Computed values

1. Sr5Ca3Ru2N8 (P1): SevenNet-0 (machine-learned potential) atomic volume 17.8 A^3/atom
2. SrAgPdGe2 (I-4m2): r2SCAN+SOC DOS within ~0.2 eV of E_F 0.440 states/eV per atom
3. Ta8Co2SiGe (P422): PET-OMat-S (machine-learned potential) atomic volume 16.1 A^3/atom
4. TiW2C2 (Immm): optB86b-vdW atomic volume 11.7 A^3/atom
5. WNb2C3 (Cm): r2SCAN+SOC atomic volume 11.2 A^3/atom
6. Zn4SeS2Te (I-4): PBEsol static dielectric constant κ 10.3
7. Sc4AsSe3 (Cmmm), +1% biaxial strain in the (001) plane: r2SCAN DOS within ~0.2 eV of E_F 0.485 states/eV per atom, strain-induced change in total energy 2.012 meV atom⁻¹, average in-plane stress (σ_xx + σ_yy)/2 (tensile > 0) 1.573 GPa
8. bismuth(III) telluride (I4_1md): LDA lowest zone-centre optic mode frequency (negative when imaginary) -42.40 cm^-1
9. Ta2PtPd (Cmmm), (001) biaxial strain, ε = +0.5%: BEEF-vdW lowest zone-centre optic mode frequency (negative when imaginary) 57.81 cm^-1
10. Ag2Ga2SSe3 (C2): optPBE-vdW calculated E_g 0.43 eV
11. D022 VNi3, (001) biaxial strain, ε = +1.5%: PBEsol (remark: without LO-TO splitting) ω_max(Γ) 265 cm^-1
12. rock-salt titanium monocarbide (Fm-3m): PBEsol+DMFT largest long-lived d-shell local moment in the paramagnetic state 0.028 μ_B, largest unscreened (instantaneous) d-shell local moment 1.484 μ_B, quasiparticle mass renormalisation 1.038
13. Pb4CdTe5 (I4/m): TASK electron effective mass 0.18 m0
14. BiSbNb2O8 (Cm): SevenNet-0 (machine-learned potential) atomic volume 14.8 A^3/atom
15. SrHgSn (P6_3mc), -2% uniaxial strain parallel to [0001]: r2SCAN atomic volume 29.0 A^3/atom
16. YAgCuSi2 (I-4m2): r2SCAN atomic volume 17.0 A^3/atom
17. TaVSi2P2 (P4mm): PET-OMat-S (machine-learned potential) atomic volume 14.3 A^3/atom
18. ZrPt5 (Cmmm): MS-B86bl (remark: doubtful: it includes the strain energy of another functional's geometry) formation enthalpy -0.73 eV atom⁻¹
19. magnesium diiodide (R-3m): HSE06+D3(BJ) calculated E_g 4.23 eV
20. Ra3Sr3S2O4 (P-1): r2SCAN atomic volume 24.5 A^3/atom
21. CdZnO2 (I-42d): r2SCAN+D3(BJ)-ATM atomic volume 13.7 A^3/atom
22. B19 MoRh (Pmma): WC DOS within ~0.2 eV of E_F 0.790 states/eV per atom, average Fermi velocity 5.139 10⁵ m/s
23. zirconium triselenide (P2_1/m): SCAN+rVV10 calculated E_g 0.53 eV; vs measured: band gap 1.1 eV (single crystal, 295 K, optical absorption)
24. La2NiGe3 (Pmm2): PBEsol speed of sound (longitudinal, polycrystalline) 4.690 km/s, transverse elastic wave velocity in the polycrystal 2.708 km/s, elastic-constant Debye temperature T_D 321.8 K
25. Y10CuAu (I4/mmm): PET-OMat-S (machine-learned potential) elastic tensor component C44 28.60 GPa, ν_VRH 0.293, speed of sound (longitudinal, polycrystalline) 3.520 km/s, transverse elastic wave velocity in the polycrystal 1.905 km/s, elastic-constant Debye temperature T_D 205.6 K
26. CaFeS2O8 (C2/m): B3LYP arithmetic mean of the Voigt and Reuss shear moduli 32.32 GPa, isotropic Young's modulus in the Voigt–Reuss–Hill (VRH) scheme 81.23 GPa, highest spin moment of any atom 3.568 μ_B, ν_VRH 0.257, speed of sound (longitudinal, polycrystalline) 5.720 km/s, transverse elastic wave velocity in the polycrystal 3.273 km/s
27. Pb3Si5 (I-42m), lattice fixed to that of Sn3Si5: HSE06 calculated direct band gap 0.704 eV
28. LaIr2B2N (I4/mmm), -0.8% uniaxial strain parallel to [001]: r2SCAN+rVV10+SOC atomic volume 12.7 A^3/atom
29. CoNiW2P4 (P-3m1): rMS-RPBEl DOS within ~0.2 eV of E_F 0.297 states/eV per atom
30. V2Rh3 (Immm), at 12 GPa: r2SCAN-L DOS within ~0.2 eV of E_F 1.028 states/eV per atom
31. 2H-ScCuO2 (P6_3/mmc): PBEsol+U static dielectric constant κ 12.5
32. Si2CGe (Fmm2), -0.8% uniaxial strain parallel to [001]: r2SCAN lowest zone-centre optic mode frequency (negative when imaginary) 161.2 cm^-1